Q: What does DFT (LDA) give for Ge4S2SeTe in Pm?
A: The lowest optical phonon at the zone centre (negative if imaginary) is 39.08 cm⁻¹.

Task: estimate the DFT-r2SCAN result for orthorhombic ZnSiN$_{2}$ in Pna2$_{1}$, no. 33 ((010) biaxial strain, ε$_{∥}$ = +2.4%, ε$_{⊥}$ = 0).
Answer: energy relative to the unstrained cell 17.95 meV/atom and mean in-plane stress, positive in tension 11.37 GPa

Task: estimate the GW (G0W0@PBEsol) result for cubic BaTiO3 in Pm-3m (+1% biaxial strain in the (111) plane).
Answer: calculated band gap 3.0 eV
As measured, unstrained BaTiO3 (Pm-3m) has a band gap of 3.41 eV (thermal gap from high-temperature equilibrium conductivity (above 600 C), conductivity minimum vs PO2).

Q: What does DFT-PBE give for Lu$_{4}$NiAl$_{12}$ in Im$\bar{3}$m, no. 229?
A: The lattice constant a is 8.501 Å.

Task: estimate the DFT-PBEsol result for ZnGa2Se4 in Aem2.
Answer: volume 24 Å³ per atom

Task: estimate the MACE-MPA-0 (machine-learned potential) result for Sr2Hg4TlIn in R-3m.
Answer: elastic constant C44 7.48 GPa, Poisson's ratio (Hill average) 0.364, longitudinal speed of sound in a polycrystal 2.066 km/s, transverse speed of sound in a polycrystal 0.956 km/s and elastic Debye temperature 104.9 K

Task: estimate the Stillinger-Weber (force field) result for ordered Hg$_{0.25}$Zn$_{0.75}$S in Pm, no. 6 (+3% (010) biaxial strain) (remark: without LO-TO splitting).
Answer: highest zone-center phonon 450 cm⁻¹

Q: What does DFT-PBE give for LaTiPt2 in Fm-3m (remark: not the ground state)?
A: The formation energy is -0.6 eV per atom.

Q: What does r2SCAN+rVV10 give for MoCrS$_{4}$ in P$\bar{6}$m2, no. 187?
A: The calculated band gap is 0.2 eV.

Q: What does DFT-PBEsol give for Na$_{6}$Cl$_{5}$I in Cmmm, no. 65?
A: The lattice constant a is 5.793 Å, the lattice constant b is 17.17 Å, the lattice constant c is 5.784 Å, the density is 2.552 g/cm³, the mean distance to the nearest neighbour is 2.796 Å and the shortest distance from I to its first shell of neighbours is 2.892 Å.

Q: What does DFT-r2SCAN give for BaSn2PAs in P4mm (remark: doubtful)?
A: The density of states within about 0.2 eV of the Fermi level is 0.401 states/eV per atom.

Task: estimate the revPBE result for Li$_{4}$NbAg$_{3}$O$_{8}$ in C2/m, no. 12.
Answer: volume 12 Å³ per atom

Q: What does DFT-r2SCAN give for Mn$_{3}$SbO$_{4}$F$_{3}$ in R3, no. 146?
A: The largest spin moment on one atom is 4.540 μB.

Task: estimate the DFT (LDA) result for GeGa2Te4 in I-4m2.
Answer: volume 26 Å³ per atom

Task: estimate the DFT-PBEsol result for SnGeSi$_{2}$O$_{8}$ in C2, no. 5 (+3.6% (001) biaxial strain) (remark: doubtful).
Answer: shortest distance from Ge to its first shell of neighbours 1.741 Å and longest distance from Ge to its first shell of neighbours 1.742 Å

Q: What does PW91 give for a 2D slab of PtSSe?
A: The calculated band gap is 1.5 eV.

Task: estimate the DFT-HSE06 result for Sc$_{2}$GaN$_{3}$ in P$\bar{3}$m1, no. 164.
Answer: calculated band gap 1.9 eV

Task: estimate the DFT-PBE result for Sr$_{2}$ZrTiO$_{6}$ in P4/mmm, no. 123 (at 6 GPa).
Answer: lattice constant a 5.660 Å, lattice constant c 4.037 Å, density 5.269 g/cm³, mean distance to the nearest neighbour 2.141 Å, shortest distance from O to its first shell of neighbours 1.938 Å and longest distance from O to its first shell of neighbours 2.064 Å

Task: estimate the rigid-ion Morse (force field) result for Ca2SrTi3O9 in Amm2 (-3% uniaxial strain along [100]) (remark: doubtful).
Answer: volume 11 Å³ per atom

Q: What does DFT (LDA) give for TaN in P$\bar{6}$2m, no. 189?
A: The volume is 11 Å³ per atom.
Experiment gives it a volume of 11.34 Å³/atom (diffraction).

Task: estimate the DFT-PBEsol result for ordered Hg$_{0.5}$Zn$_{0.5}$Se in P3m1, no. 156 (constrained to the HgZnS$_{2}$ lattice) (remark: without LO-TO splitting).
Answer: highest zone-center phonon 265 cm⁻¹

Q: What does PET-MAD-S 1.6 (machine-learned potential) give for Cu$_{12}$AlZnBi$_{2}$ in P$\bar{6}$m2, no. 187 (uniaxial strain ∥ [11$\bar{2}$0]: -2.4%)?
A: The energy relative to the unstrained cell is 1.951 meV/atom and the uniaxial stress, positive in tension is -1.991 GPa.

Q: What does DFT-PBEsol give for hexagonal Gd2O3 in P-3m1 (-1% biaxial strain in the (0001) plane)?
A: The volume is 14 Å³ per atom.
In experiments on unstrained Gd2O3 (Ia-3), the volume is 15.70 Å³/atom (diffraction).

Task: estimate the r2SCAN+rVV10 result for PbBr$_{2}$ in Pnma, no. 62.
Answer: volume 36 Å³ per atom

Q: What does DFT-PBEsol give for HfVTiO6 in P3m1 (at 5 GPa)?
A: The calculated band gap is 0.0 eV.

Task: estimate the DFT-PBEsol result for ordered Hf$_{0.75}$Ti$_{0.25}$C in Pmmm, no. 47 (+1% (001) biaxial strain).
Answer: longest distance from C to its first shell of neighbours 2.313 Å and strain normal to the (001) plane -0.495 %

Q: What does DFT-PBE give for MgCr$_{2}$Ni$_{4}$Ge$_{6}$ in Cmmm, no. 65?
A: The volume is 14 Å³ per atom.

Task: estimate the DFT (LDA) result for ordered Sn$_{0.5}$Ge$_{0.25}$Si$_{0.25}$ in R3m, no. 160 (uniaxial strain ∥ [0001]: -2%).
Answer: density of states within about 0.2 eV of the Fermi level 0.180 states/eV per atom, energy relative to the unstrained cell 3.555 meV/atom and uniaxial stress, positive in tension -1.927 GPa

Q: What does PET-OMat-S (machine-learned potential) give for ordered In$_{0.5}$Al$_{0.5}$N in Cm, no. 8 (ordering with Cm symmetry, 58% of pairs unlike)?
A: The volume is 13 Å³ per atom.

Q: What does DFT (LDA) give for ordered In$_{0.5}$Ga$_{0.5}$As in P3m1, no. 156?
A: The volume is 25 Å³ per atom.

Q: What does DFT-HSE06 give for CsI in Fm$\bar{3}$m, no. 225?
A: The calculated band gap is 5.0 eV.
Experiment gives CsI (Pm-3m) a band gap of 6.2 eV.

Q: What does DFT-PBEsol give for a 2D slab of SnGeSSe$_{3}$ (remark: doubtful: the gap is so narrow that the bands may be inverted)?
A: The electron effective mass is 0.37 electron masses.